Simulation summary

In experiments on MoP (P-6m2), the bulk modulus is 213 GPa (WC-type hexagonal, powder, 300 K, high-pressure synchrotron XRD).
Q: What does r2SCAN meta-GGA give for hexagonal molybdenum monophosphide?
A: The bulk modulus B0 is 230 GPa.